Simulation summary

According to PET-OMAD-S (machine-learned potential), zinc-blende MgSe (F-43m) has an average κL at room temperature of 12.24 W/(m·K) and a mean phonon thermal conductivity κph at room temperature, excluding phonon-isotope scattering of 12.84 W/(m·K).
When unstrained BPO4 (I-4) is measured, the volume is 10.38 Å³/atom (diffraction). At the DFT-LDA level, cristobalite-type boron orthophosphate ((001) plane strained biaxially by +1.5%) shows a cell volume per atom of 10 Å^3/atom.
At the vdW-DF-C09 level, rhombohedral InBPSb (R3m) shows an orientationally averaged effective hole mass (harmonic average) of 0.150 m0, a GH of 44.25 GPa, an E_VRH of 110.6 GPa, a second-order elastic constant C11 of 135.7 GPa and a second-order elastic constant C12 of 39.01 GPa.
According to GGA-PBEsol, rhombohedral ZrSiC₂ (R3m) has a cell volume per atom of 13 Å^3/atom.
According to r2SCAN+D3(BJ), hexagonal ordered Mg₀.₅Zn₀.₅O (P-6m2) ((0001) plane strained biaxially by -1%) has an effective mass of electrons of 0.28 m0.
At the GGA-PBEsol level, cubic Y₃LuPt₄Sb₄ (P-43m) shows a cell volume per atom of 23 Å^3/atom.
In the lab, TaAl3 (I4/mmm) at ambient pressure shows a resistivity of 141.9 μΩ cm. At the GGA-PBEsol level, D022 tantalum trialuminide (at p = 6 GPa) (remark: doubtful) shows a resistivity ρ at 300 K of 20 μΩ·cm.
According to PET-OMAD-S (machine-learned potential), monoclinic NbSb₂ (niobium diantimonide) (C2/m) has a GH of 65.39 GPa, an E_VRH of 161.2 GPa, a Poisson's ratio (Hill) of 0.232, a longitudinal wave velocity of the polycrystalline aggregate of 4.727 km s⁻¹, a polycrystalline shear wave velocity of 2.791 km s⁻¹ and a θD^el of 327.6 K.
According to CHGNet 0.3.0 (machine-learned potential), cubic Ag (metallic silver) (Fm-3m) ((001) plane strained biaxially by -0.75%) has a strain energy of 0.240 meV per atom and a mean in-plane stress σ∥ (positive = tensile) of -0.295 GPa.
In experiments on BAs (F-43m), the band gap is 1.8 eV (approximate value). According to GGA-PBE, cubic boron monoarsenide (F-43m) has a calculated band gap of 1.2 eV.
At the GGA-PBEsol level, tetragonal SnSi₅ (I-4m2) shows a ΔHf of 0.1 eV per atom.
According to PBEsol+D3(BJ), rhombohedral NaTlO₂ (R-3m) has a cell volume per atom of 13 Å^3/atom.